| crystal | symmetry | theory | remark | energy of formation [eV/atom] | experiment |
|---|---|---|---|---|---|
| Ir₄SbAs₃Te₄ | P1 | PBEsol | doubtful: two programs disagree under PBEsol | -0.43 | - |
| Ta2NiRh3 | C2 | RPA@r2SCAN | doubtful: it includes the strain energy of another functional's geometry | -0.40 | - |
| LaN₂ | I4/mmm | PET-MAD-S 1.6 (machine-learned potential) | - | -1.01 | - |
| monoclinic ZrO2 | P21/c | SevenNet-l3i5 (machine-learned potential) | - | -3.35 | formation enthalpy -1100 kJ/mol, or -3.8 eV/atom (monoclinic, 298 K) |
| SnNi₂Se₃ | P-3m1 | MACE-MPA-0 (machine-learned potential) | - | -0.32 | - |
| La₁₂Ag₂AuZn₆Al₃ | C2/m | PET-OMAD-S (machine-learned potential) | doubtful: this method may have relaxed the cell to another structure than the given one | -0.41 | - |
| vacancy-ordered double perovskite K2TiCl6 | Fm-3m | SevenNet-l3i5 (machine-learned potential) | - | -1.83 | formation enthalpy -1761 kJ/mol (powder, 298.15 K, National Bureau of Standards evaluation of thermochemical measurements) |
| Ir₃Ga₂Al | P4/mmm | optB88-vdW | doubtful: it includes the strain energy of another functional's geometry | -0.50 | - |
| MnPdNi6 | P-6m2 | optB86b-vdW | doubtful: it includes the strain energy of another functional's geometry | 0.00 | - |
| Zn2Ge2SbP3 | C2 | HSE06 | - | -0.18 | - |
| PbCdSn2Te4 | Imma | PET-OMat-S (machine-learned potential) | - | -0.32 | - |
| Sn₆AsP₂Se₆ | C2/m | rev-vdW-DF2 | - | -0.24 | - |
| ZrCoZn | P-62m | HSE06 | doubtful: it includes the strain energy of another functional's geometry | -0.08 | - |
| AlInSe₂ | Cm | LDA | doubtful: it includes the strain energy of another functional's geometry | -0.60 | - |
| SrCaRuCuO₆ | R3 | optB88-vdW | doubtful: it includes the strain energy of another functional's geometry | -2.03 | - |
| Ru₅Ir₄ | I4/mmm | r2SCAN+SOC | doubtful: it includes the strain energy of another functional's geometry | -0.02 | - |
| Na₃SmBr₆ | R-3 | PBEsol | - | -1.73 | - |
| Sn₃Si₅C₄Ge₄ | Cm | PBEsol | - | 0.29 | - |
| Y₂HfN₃ | I4/mmm | PET-OMAD-S (machine-learned potential) | - | -1.90 | - |
| Ag₆AsPSe₈ | Pm | LDA | doubtful: it includes the strain energy of another functional's geometry | 0.01 | - |
| Cr₄Ru₈Be₃Sn | Pm-3m | LDA | - | -0.02 | - |
| LaSm₃N₄ | Pm-3m | r²SCAN | - | -1.50 | - |
| SnPbGe₆Se₆Te₂ | Pm | PBEsol | - | -0.25 | - |
| BaMg₂AgSi | I4mm | PET-OMat-S (machine-learned potential) | - | -0.28 | - |
| Mg2Ni3In | P63/mmc | HSE06 | doubtful: it includes the strain energy of another functional's geometry | -0.15 | - |
| NaLi₂Ba₃SbBi₂ | Amm2 | HSE06 | - | -0.97 | - |
| Na₃BaSr₂AsSb₂ | Amm2 | MS0 | - | -0.91 | - |
| SrAu2P | I-4m2 | SevenNet-0 (machine-learned potential) | - | -0.73 | - |
| IrCu₃Al₆ | P3m1 | OFR2 | doubtful: it includes the strain energy of another functional's geometry | -0.42 | - |
| OsBiSe | P2₁/c | r²SCAN | - | -0.03 | - |
| Y₃Rh₂AgIn₃ | P-62m | r2SCAN+rVV10 | - | -0.73 | - |
| MgCd2Se3 | C2/m | LDA | doubtful: it includes the strain energy of another functional's geometry | -0.71 | - |